cubic HfAuCu4 (F-43m, No. 216) (biaxially strained by +1% in the (001) plane) was studied in r²SCAN, where its calculated band gap equals 0.00 eV. rhombohedral Zr2VFe3 (R-3m, No. 166) (under 12 GPa) was studied in r²SCAN (remark: doubtful), where its calculated band gap equals 0.00 eV. rhombohedral CdHfO3 (R-3, No. 148) was studied in DD-RSH-CAM, where its calculated band gap equals 5.84 eV. ZrNiP (P-6m2) was studied in HISS, where its calculated band gap equals 0.00 eV. Within HSE06+D3(BJ), TaNbCS2 (C2/m) is found to have a calculated band gap of 0.00 eV. monoclinic Cu2CdGeSeTe3 (Cm, No. 8) (biaxially strained by -1.5% in the (001) plane) was studied in HSE03+SOC, where its calculated band gap equals 0.33 eV. Within LDA, rhombohedral ScInS2 (R3m, No. 160) (biaxially strained by -2.4% in the (0001) plane) (remark: doubtful: the gap is so narrow that the bands may be crossed or inverted) is found to have a calculated band gap of 0.06 eV. Within GGA-PBEsol, tetragonal TiSi3O8 (P-4, No. 81) is found to have a calculated band gap of 4.48 eV. orthorhombic ScAlTa2O8 (Cmmm, No. 65) was studied in GW (G0W0 from PBE), where its calculated band gap equals 3.98 eV. Within r²SCAN, RhPtAl2 (Cmmm) is found to have a calculated band gap of 0.00 eV. Within r²SCAN, cubic Zr2C is found to have a calculated band gap of 0.00 eV. Within PBEsol+D3(BJ), alpha-B6O is found to have a calculated band gap of 1.88 eV. monoclinic AgAuInAlS2Se2 (C2, No. 5) was studied in LAK, where its calculated band gap equals 1.40 eV. ScY2N3 (Immm) was studied in r2SCANh, where its calculated band gap equals 1.07 eV. BaSrCaMoO6 (F-43m) was studied in HSE06, where its calculated band gap equals 3.52 eV. Within HSE06, Lu2GaTe (R-3m) is found to have a calculated band gap of 0.00 eV. In experiments on Al2O3 (θ, C2/m) at ambient pressure, the band gap is 7.4 eV. theta-Al2O3 (C2/m) (at 6 GPa) was studied in HLE16, where its calculated band gap equals 6.09 eV. Within SG4, cubic ScRh2In (Fm-3m, No. 225) is found to have a calculated band gap of 0.00 eV. In the lab, GaAl3N4 (alloy, P63mc) shows a band gap of 5.2 eV (film, doped, 295 K, photoluminescence). Within WC, orthorhombic GaAl3N4 (Amm2, No. 38) ([100] axis strained by +2%, remaining dimensions unchanged) is found to have a calculated band gap of 3.16 eV. trigonal RbAgSiF6 (P312, No. 149) was studied in HISS, where its calculated band gap equals 6.36 eV. Within vdW-DF3-opt1, monoclinic Rb2KPdCl4F2 (C2/m, No. 12) is found to have a calculated band gap of 0.00 eV. Within DSH, BaSrTiS4 (P21/m) is found to have a calculated band gap of 3.95 eV. In the lab, Ba3V2O8 (R-3m) at ambient pressure shows an optical gap of 3.57 eV (powder, diffuse reflectance edge). Within AM05, rhombohedral Ba3V2O8 (R-3m, No. 166) (under 12 GPa) is found to have a calculated band gap of 3.90 eV. Within r2SCANh, Ag2TeI4 (I4/m) is found to have a calculated band gap of 2.34 eV. Within HSE06, orthorhombic HfAgInSn (Pmmm, No. 47) is found to have a calculated band gap of 0.00 eV. tetragonal Hf2CrIn (P4/mmm, No. 123) (+1.6% [100] uniaxial strain) was studied in HSE03+SOC, where its calculated band gap equals 0.00 eV. monoclinic NaLi2AgSr2S4 (Cm, No. 8) was studied in r2SCAN+rVV10, where its calculated band gap equals 2.74 eV. orthorhombic LiNaNb2Se6 (Pmm2, No. 25) was studied in PBEsol+DMFT, where its calculated band gap equals 0.00 eV. Within HISS+SOC, NiSe2 (P-3m1) (-2.4% biaxial strain in the (0001) plane) is found to have a calculated band gap of 0.00 eV. Within evGW0@r2SCAN, tetragonal NaHS (I4/m, No. 87) (+2.4% biaxial (001) strain at constant perpendicular cell length) is found to have a calculated band gap of 5.35 eV. Sn3Se4Te2 (P-3m1) (on the lattice of Pt3Se4Te2) was studied in HSE06, where its calculated band gap equals 0.00 eV. tetragonal AuBiOSe (P4/nmm, No. 129) was studied in TASK, where its calculated band gap equals 0.68 eV.